* Pd₈Mo [I4/mmm, tetragonal], (001) plane strained biaxially by -1.5%: MACE-MPA-0 (machine-learned potential) atomic volume 15.2 Å^3/atom
* C₁₀H₁₀O₄Te₂ [P1̄, triclinic], at a pressure of 1.5 GPa: r²SCAN+D3(BJ) atomic volume 10.3 Å^3/atom
* ZrS₃ [Cmcm, orthorhombic], at a pressure of 4.5 GPa: DD-r²SCANH calculated band gap E_g 1.67 eV [lab value: ZrS3 (P21/m) at ambient pressure: band gap = 1.91 eV]
* Zr8V [I4/mmm]: HISS (remark: not the ground state; doubtful) calculated band gap E_g 0.00 eV
* TaHf₃Se₈ [R3̄m, rhombohedral]: rev-vdW-DF2 R(589 nm) 40.99 %, index of refraction at 589 nm 2.498, imaginary refractive index (589 nm) 2.167, index of refraction at 193 nm 2.076, imaginary refractive index (193 nm) 2.162
* LaPt2Ga2 [P4/nmm]: SCAN density of states N(E) averaged over approximately E_F ± 0.2 eV 0.681 states/eV per atom
* MoZr₂Ge₂ [P4/mbm, tetragonal], (100) plane strained biaxially by +2%: PBEsol atomic volume 17.8 Å^3/atom
* Ag₂SrSiTe₃Se [P1, triclinic]: TPSS (remark: doubtful: it includes the strain energy of another functional's geometry) E_form -0.53 eV atom⁻¹
* Bi₂PbO₄ [C2/m, monoclinic]: MACE-MPA-0 (machine-learned potential) wavenumber of the lowest-lying optical phonon at the Brillouin zone centre (negative if imaginary) -54.40 1/cm
* Al₄NiCoRu₂ [P4mm, tetragonal]: PET-OMat-S (machine-learned potential) arithmetic mean of the Voigt and Reuss shear moduli 95.56 GPa, aggregate Young's modulus Y (VRH) 242.7 GPa, single-crystal elastic constant C11 257.5 GPa, single-crystal elastic constant C12 135.5 GPa, single-crystal elastic constant C13 125.3 GPa, single-crystal elastic constant C33 297.2 GPa
* InGa3BBi5 [R3m]: PET-MAD-S 1.6 (machine-learned potential) K_0 43 GPa
* Pt2FePd [Imm2]: SevenNet-0 (machine-learned potential) atomic volume 14.4 Å^3/atom
* Re2Se3Te [P-6m2]: TASK calculated band gap E_g 0.00 eV
* Ga₆NP₄As [P3m1, trigonal]: r2SCAN atomic volume 19.2 Å^3/atom
* Ga₂Ca₂O₅ [Ima2, orthorhombic], (001) plane strained biaxially by -2%: r2SCAN (remark: doubtful) harmonic average of the effective mass of holes over crystal directions 0.948 m_0
* InAuCuPd [Pmmm, orthorhombic]: PET-OMat-S (machine-learned potential) K_0 123 GPa
* ordered Hf₀.₂₅Zr₀.₇₅Si₂ [P1̄, triclinic]: HSE06 calculated band gap E_g 0.00 eV
* β-Be₃N₂, (0001) plane strained biaxially by +3%: PBEsol calculated band gap E_g 3.33 eV [lab value: Be3N2 (Ia-3): band gap = 3.8 eV (film, ellipsometry)]
* CoRu₃NbTi₃ [P4mm, tetragonal]: r2SCAN net spin moment 0.23 μB per atom
* CIN [R3m], at 4 GPa: DD-RSH-CAM calculated band gap E_g 6.28 eV
* ordered GaTe₀.₂₅S₀.₇₅ [Pm, monoclinic]: HSE06+D3 a-axis length 6.414 Å, lattice parameter b 3.726 Å, unit cell dimension c 8.463 Å, crystallographic density D_x 4.263 g/cm3, ⟨d_NN⟩ 2.379 Å, conventional unit cell angle β 104.5 °
* WMo2Se4Te2 [P3m1], +2.4% uniaxial strain along [11-20]: r²SCAN+rVV10 calculated minimum direct band gap 0.695 eV
* CoCuSe₂ [P4̄m2, tetragonal]: rVV10 (remark: not the ground state) atomic volume 19.7 Å^3/atom
* KCN [Cc, monoclinic], at a pressure of 0.5 GPa: DD-r²SCANH calculated band gap E_g 10.04 eV